Simulation summary

* ordered W0.5Mo0.5SSe (P3m1), -1.2% biaxial strain in the (0001) plane: optB88-vdW (remark: doubtful: the gap is so narrow that the bands may be crossed or inverted) calculated smallest direct gap 0.141 eV; vs observed: W0.5Mo0.5SSe (alloy, P63/mmc): optical gap 1.74 eV (nanostructure, UV-Vis absorbance)
* indium(III) nitride: hybrid DFT (HSE06) calculated smallest direct gap 0.564 eV; vs observed: band gap 0.7 eV (approximate)
* Al1 In2 N3 (P-3m1): WC calculated smallest direct gap 0.899 eV
* cubic gallium(III) nitride, +0.8% uniaxial strain along [001]: GW (G0W0 from PBE) calculated smallest direct gap 2.382 eV; vs observed: unstrained GaN (sphalerite, F-43m): band gap 3.27 eV
* Ga2 In1 Lu1 O6 (P-3m1), on the lattice of ScInGa2O6: PBE0 calculated smallest direct gap 4.842 eV
* indium(III) sulfide (R-3): B3LYP calculated smallest direct gap 2.041 eV; vs observed: In2S3 (β, I41/amd): smallest direct gap 2.03 eV (300 K, optical)
* Bi2Te3 (R-3m): B3LYP calculated smallest direct gap 0.924 eV; vs observed: smallest direct gap 0.18 eV
* rhombohedral molybdenum disulphide: rev-vdW-DF2 calculated smallest direct gap 1.736 eV
* cubic KBH4 (F-43m), -1% uniaxial strain along [110]: HSE06@PBE calculated smallest direct gap 7.660 eV
* cubic perovskite STO, +3% uniaxial strain along [111]: PBE0 calculated smallest direct gap 4.194 eV; vs observed: unstrained SrTiO3 (cubic perovskite, Pm-3m): smallest direct gap 3.77 eV (single crystal, 300 K, spectroscopic ellipsometry)
* ordered Hf0.75Zr0.25O2 (I-42m), +3% biaxial strain in the (100) plane, other dimensions held: GLLB-SC calculated smallest direct gap 7.490 eV
* cubic cadmium sulphide (F-43m), +3% uniaxial strain along [001]: GW (G0W0 from PBE) calculated smallest direct gap 1.865 eV; vs observed: unstrained CdS (sphalerite, F-43m): band gap 2.42 eV (298 K)